1. CdHgS2 [I-42d]: HISS+SOC calculated band gap 1.63 eV
2. monoclinic CaAs2N4 [Cc]: DFT (PBEsol) formation energy -0.10 eV/atom
3. L11 PdPt: r2SCAN meta-GGA volume 15.1 Å³/atom
4. hexagonal MoVN2 [P-6]: DFT (PBEsol) bulk modulus 370 GPa
5. rhombohedral Na3Ag3As2 [R-3m]: DFT (PBEsol) (remark: doubtful: the gap is so narrow that the bands may be inverted) mean electron effective mass 0.13 m_e
6. Al5P2As3 [I-4m2]: MACE-MPA-0 (machine-learned potential) bulk modulus 89 GPa
7. cubic ReO3, at 3 GPa: HSE06 hybrid DFT density of states within about 0.2 eV of the Fermi level 0.178 states/eV per atom, mean Fermi velocity 10.63 10⁵ m/s
8. tetragonal AgCu2InSe4 [I-42m]: r2SCAN meta-GGA formation energy -0.33 eV/atom
9. trigonal ordered Hf1.5Zr0.5Al [P-3m1], using the Hf3NbAl2 cell parameters: DFT (PBEsol) calculated band gap 0.00 eV
10. WPt2 [Immm], at 8 GPa: rev-vdW-DF2 lowest optical phonon at the zone centre (negative if imaginary) 115.0 cm⁻¹
11. rutile VO2, at 10 GPa: HSE12s (remark: without LO-TO splitting) highest zone-center phonon frequency 892 cm-1; vs measured: VO2 (low-temperature phase, P21/c) at ambient pressure: highest zone-centre phonon 710 cm⁻¹ (infrared-active, E perpendicular to a_m, infrared spectroscopy)
12. orthorhombic BeCd3Se2Te2 [Pmm2], using the BeMg3Se2Te2 cell parameters: SevenNet-l3i5 (machine-learned potential) (remark: without LO-TO splitting) highest zone-center phonon frequency 426 cm-1
13. rhombohedral GePb8C [R3m]: DFT-LDA density of states within about 0.2 eV of the Fermi level 0.363 states/eV per atom
14. AgCuCdSnS4 [I-4]: DFT (PBEsol) volume 22.2 Å³/atom
15. 2H-GaSb: DFT (PBEsol) volume 28.5 Å³/atom
16. perovskite KMgF3 [Pm-3m]: DFT (PBEsol) volume 12.7 Å³/atom; vs measured: volume 12.67 Å³/atom (diffraction)